Calculated properties

- Hf1 N3 Y2(110) slab (I4/mmm), 9.5 Å thick: rev-vdW-DF2 calculated band gap 0.00 eV
- YZrZn2 (Fm-3m): DFT-HSE06 calculated band gap 0.00 eV
- Hf4 Mo1 Pd1(101) slab (P4/mmm), 9.4 Å thick: DFT-r2SCAN calculated band gap 0.00 eV
- Cu1 Gd2 O4 (I4/mmm): DFT-HSE06 calculated band gap 0.00 eV [measured: band gap = 1.41 eV (powder, diffuse reflectance)]
- Al2 S2 Se1 (I4₁md): DFT-PBEsol calculated band gap 2.70 eV
- Ge1 N2 Si1 V4(112̄0) slab (P6̄m2), 7.3 Å thick: DFT-HSE06 calculated band gap 0.00 eV
- Co2 Ge2 Sm1(101) slab (I4/mmm), 3.7 Å thick: PBEsol+SOC calculated band gap 0.00 eV
- Mg1 Pd2 Zr1, (110)-oriented slab, roughly 9 Å in thickness, outermost Mg sites occupied by Sn: DFT (LDA) calculated band gap 0.00 eV
- Co2 Ni1 Pd2(112̄0) slab (R3m), 6.5 Å thick: HSE12s calculated band gap 0.00 eV
- Ga1 La2 Te1(112̄0) slab (R3̄m), 10.8 Å thick: r²SCAN+SOC calculated band gap 0.00 eV
- Se1 Sn3 Te2(112̄0) slab (P3̄m1), 8.7 Å thick: DFT-r2SCAN calculated band gap 0.84 eV
- B1 Ir1 N1 Sr1(100) slab (P4/nmm), 9.4 Å thick: rMS-RPBEl calculated band gap 0.00 eV
- Al1 C2 Mn4 Sn1(112̄0) slab (P6̄m2), 5.9 Å thick: DFT-PBEsol (remark: not the ground state) calculated band gap 0.00 eV
- P1 Sc1 Sr1(100) slab (P4/nmm), 22.9 Å thick: DFT-PBEsol calculated band gap 0.00 eV
- Ge1 La1 P1 Ru2 (I4mm): OFR2 calculated band gap 0.00 eV
- Cu5 Si1(101̄0) slab (P6̄2m), 3.8 Å thick: DFT-r2SCAN calculated band gap 0.00 eV
- HfSn2S2Se4 (C2/m), sheet, 2 layers: rVV10 calculated band gap 0.16 eV
- N3 Ti4(100) slab (I4/mmm), 10.4 Å thick: HISS calculated band gap 0.00 eV
- BaSnSO2 (P4/mmm): DFT-PBEsol calculated band gap 0.00 eV
- C2 O1 Zr3(010) slab (C2/m), 9.8 Å thick: DFT-HSE06 calculated band gap 0.00 eV
- Ag3Zn3In (P63/m), (0001) surface, 11.6 Å film: DFT-HSE06 calculated band gap 0.00 eV
- Co1 Ge1 Mo1, (001)-oriented slab, ~14 Å thick, indexed on the ordered crystal's axes, outermost Mo replaced by Hf: DFT-r2SCAN calculated band gap 0.00 eV
- H6 Mg2 Ru1(111) slab (Fm3̄m), 3.8 Å thick: HSE12 calculated band gap 5.32 eV
- Al2 Au1 Ba1 Ge1(100) slab (I4mm), 6.6 Å thick: DFT-r2SCAN calculated band gap 0.00 eV
- Co3 Mn1 (I4/mmm): HSEsol calculated band gap 0.00 eV
- Ge2 Hf1 O8 Zr1 (Imm2): DFT (LDA) calculated band gap 1.86 eV
- As1 Cd1 In1 S1(112̄0) slab (R3m), 8.5 Å thick: HISS calculated band gap 2.34 eV
- As2 Cs1 Ru2(101) slab (I4/mmm), 15.5 Å thick: WC calculated band gap 0.00 eV
- Se6 Ti1 V2 (C2/m): HSE06+D3(BJ) calculated band gap 0.00 eV
- FrLiHgSe2 (I-4m2), (100) surface, 8.8 Å film: DFT-HSE06 calculated band gap 2.26 eV
- Co2 Fe1 Ni2(101̄1) slab (R3̄m), 8.5 Å thick: DFT-PBEsol calculated band gap 0.00 eV
- YbSn3, (111) film, about 11 Å thick: DFT-HSE06 (remark: 4f levels left out) calculated band gap 0.00 eV